Computed values

- baddeleyite (ZrO2), +1% isotropic strain within the (001) plane: PBEsol average volume per atom 11.8 A^3/atom; vs lab value: unstrained ZrO2 (P21/c): volume 11.70 Å³/atom (diffraction)
- Li-Au-Sn compound Li2AuSn (F-43m, cubic): PBEsol formation energy -0.56 eV atom⁻¹
- 2H delafossite CuGaO2, +2% isotropic strain within the (0001) plane: AM05 calculated minimum direct band gap 1.581 eV; vs lab value: unstrained CuGaO2 (Pna21): band gap 1.47 eV (powder, diffuse reflectance absorption edge)
- magnesium nickel oxide MgNi2O3 (P-3m1, trigonal), (0001) biaxial strain, ε_∥ = -3%, ε_⊥ = 0: PBEsol (remark: doubtful: the gap is so narrow that the bands may be inverted) hole effective mass (harmonic mean over directions) 1.270 m_e
- Pd3Ni3GeSi2 (P-6, hexagonal), -3% isotropic strain within the (0001) plane: PBEsol ε_zz (z normal to the (0001) plane) 4.616 %
- ordered KO3Br0.5Cl0.5 (R3m, rhombohedral), +3.6% [1-100] uniaxial strain, lateral dimensions fixed: LDA CBM effective mass 1.04 m_e
- spinel CdIn2O4 (Fd-3m), +0.8% biaxial strain in the (001) plane: AM05 CBM effective mass 0.14 m_e
- barium palladium arsenide BaPd2As2 (C2/m, monoclinic): PBEsol density of electronic states g(E) within roughly 0.2 eV on either side of the Fermi level 0.471 states/eV per atom